{"formula": "monoclinic cadmium zinc telluride (Cd2Zn3Te5)", "sg": "Cm, monoclinic", "case": "neutral H interstitial (H_i), supercell of 30 atoms", "xc": "BEEF-vdW", "calculated largest spacing between adjacent energy levels near the Fermi level [eV]": 0.352, "calculated E_gap (HOMO-LUMO) [eV]": 0.352, "observed": "Cd0.4Zn0.6Te (alloy, zinc blende, F-43m): optical gap = 1.7 eV (film, direct; thermally evaporated, annealed at 400 C in Ar, UV-VIS-NIR spectroscopy)"}
{"formula": "Chevrel-phase Mo3S4", "xc": "r2SCAN+rVV10", "calculated largest spacing between adjacent energy levels near the Fermi level [eV]": 0.484, "calculated E_gap (HOMO-LUMO) [eV]": 0.000, "observed": "band gap = 0 eV (Mo6PbS8 type, a metal, no gap)"}
{"formula": "tetragonal magnesium mercury zinc telluride (MgHgZn2Te4)", "sg": "I-4, tetragonal", "case": "Li atom occupying a Zn lattice site (Li_Zn) (site 1 of 2), 1/8 substitution", "xc": "HSE06", "calculated largest spacing between adjacent energy levels near the Fermi level [eV]": 1.784, "calculated E_gap (HOMO-LUMO) [eV]": 0.000}
{"formula": "monoclinic yttrium scandium aluminum nitride (YSc3Al4N8)", "sg": "Cm, monoclinic", "case": "P atom occupying a N lattice site (P_N) (site 5 of 8), 3.12% P-doped", "xc": "DSH", "remark": "doubtful: the cells may differ in a second way, such as a distortion that only some of them made, so their differences needn't come from the stated change", "calculated largest spacing between adjacent energy levels near the Fermi level [eV]": 2.404, "calculated E_gap (HOMO-LUMO) [eV]": 2.404}
{"formula": "spinel nickel germanate", "xc": "DSH", "calculated largest spacing between adjacent energy levels near the Fermi level [eV]": 4.358, "calculated E_gap (HOMO-LUMO) [eV]": 4.358, "largest atomic spin magnetic moment [Bohr magnetons]": 1.827, "observed": "ordered moment = 2.2 μB (cubic, for Ni, 4.2 K)"}
{"formula": "tetragonal copper zinc tin sulfide", "sg": "I-42m, tetragonal", "case": "Co atom occupying a Cu lattice site (Co_Cu), 1/8 substitution", "xc": "r²SCAN", "remark": "doubtful: the moment doesn't fit the electron count, so bands are partly filled on this k-mesh", "calculated largest spacing between adjacent energy levels near the Fermi level [eV]": 0.300, "calculated E_gap (HOMO-LUMO) [eV]": 0.000}
{"formula": "triclinic bismuth tantalum oxide (Bi4Ta2O11)", "sg": "P-1, triclinic", "case": "Zn atom occupying a Bi lattice site (Zn_Bi) (site 3 of 4), 1/8 substitution", "xc": "GW (G0W0 from r2SCAN)", "calculated largest spacing between adjacent energy levels near the Fermi level [eV]": 2.369, "calculated E_gap (HOMO-LUMO) [eV]": 1.079}
{"formula": "triclinic Tl2AgAsSe4", "sg": "P1, triclinic", "case": "Hg atom occupying an Ag lattice site (Hg_Ag), 1/4 substitution", "xc": "MS0", "calculated largest spacing between adjacent energy levels near the Fermi level [eV]": 1.106, "calculated E_gap (HOMO-LUMO) [eV]": 0.000}
{"formula": "Ruddlesden–Popper Ti2Sr3O7", "sg": "I4/mmm, tetragonal", "case": "P atom occupying an O lattice site (P_O) (site 1 of 3), 1/28 substitution", "xc": "HSE06", "calculated largest spacing between adjacent energy levels near the Fermi level [eV]": 1.498, "calculated E_gap (HOMO-LUMO) [eV]": 1.498, "M_tot per cell [Bohr magnetons]": 1, "largest atomic spin magnetic moment [Bohr magnetons]": 0.454, "observed": "undoped Ti2Sr3O7 (I4/mmm): optical gap = 3.22 eV (taken as an indirect gap, at an unstated temperature, by photocurrent spectroscopy)"}
{"formula": "CaTi2O4-type magnesium aluminum oxide", "case": "In atom occupying an Al lattice site (In_Al), 1/12 substitution", "xc": "HSE06", "calculated largest spacing between adjacent energy levels near the Fermi level [eV]": 6.489, "calculated E_gap (HOMO-LUMO) [eV]": 6.489}
{"formula": "Sr2CaI6", "case": "sheet", "xc": "r2SCAN+rVV10", "calculated largest spacing between adjacent energy levels near the Fermi level [eV]": 4.657, "calculated E_gap (HOMO-LUMO) [eV]": 4.657}
{"formula": "trigonal Zr2HfS4Se2", "sg": "P3m1, trigonal", "case": "Lu atom occupying a Hf lattice site (Lu_Hf), 1/4 substitution", "xc": "HSE06+D3(BJ)", "calculated largest spacing between adjacent energy levels near the Fermi level [eV]": 1.148, "calculated E_gap (HOMO-LUMO) [eV]": 0.000}
{"formula": "rhombohedral Cd3MgSeTe3", "sg": "R3m, rhombohedral", "case": "neutral vacancy on the Se sublattice (V_Se), supercell of 32 atoms", "xc": "GW (G0W0 from r2SCAN)", "calculated largest spacing between adjacent energy levels near the Fermi level [eV]": 1.795, "calculated E_gap (HOMO-LUMO) [eV]": 1.795}
{"formula": "rhombohedral magnesium indium chromium sulfide (Mg2InCr3S8)", "sg": "R-3m, rhombohedral", "xc": "PBE0", "remark": "not the ground state", "calculated largest spacing between adjacent energy levels near the Fermi level [eV]": 2.946, "calculated E_gap (HOMO-LUMO) [eV]": 2.946, "largest atomic spin magnetic moment [Bohr magnetons]": 2.987}
{"formula": "tetragonal Al2BeSiN4", "sg": "I-42m, tetragonal", "case": "Sn atom occupying an Al lattice site (Sn_Al), 1/16 substitution", "xc": "HSE06", "calculated largest spacing between adjacent energy levels near the Fermi level [eV]": 4.585, "calculated E_gap (HOMO-LUMO) [eV]": 0.000}
{"formula": "monoclinic beryllium diphosphide", "sg": "C2/c, monoclinic", "xc": "DD-r2SCANH", "calculated largest spacing between adjacent energy levels near the Fermi level [eV]": 1.653, "calculated E_gap (HOMO-LUMO) [eV]": 1.653}